Simulation summary

compound	space group	observed	functional	calculated electronic band gap [eV]
CaCuGa₂Pd₄	R-3m, no. 166	-	DFT (r2SCAN)	0.00
titanium trisulfide (TiS₃)	Cmcm, no. 63	TiS3 (P21/m): band gap 1.07 eV (optical absorption)	hybrid DFT (HSE06)	1.00
S₄SrTaTl	P2₁/m, no. 11	-	hybrid DFT (HSE06)	3.35
B₂BaS₄	P2₁/c, no. 14	-	hybrid DFT (HSE06)	3.66
C₄H₁₂CuN₁₀O₂	P2₁/c, no. 14	-	r²SCAN+rVV10	1.53
Fe₆MgP₄	P-6m2, no. 187	-	DFT (r2SCAN)	0.00
CuF₂Li	R-3m, no. 166	-	hybrid DFT (HSE06)	3.62
P₂Se	Pm, no. 6	-	hybrid DFT (HSE06)	1.41
GaLaNiPRh	P4/nmm, no. 129	-	DFT (r2SCAN)	0.00
PSI	P212121	-	hybrid DFT (HSE06)	2.92
CaNbO₃	P-1, no. 2	-	hybrid DFT (HSE06)	1.88
HfInIrRu	F-43m, no. 216	-	hybrid DFT (HSE06)	0.00
Fe₂NbPt₈	C2/m, no. 12	-	DFT (r2SCAN)	0.00
CaAu2Sn	Fm-3m	-	hybrid DFT (HSE06)	0.00
CaBi2(O2)(PO4)2	Fdd2	-	hybrid DFT (HSE06)	3.10
Cu₃GaLa₂Sn₄	P-4m2, no. 115	-	DFT (r2SCAN)	0.00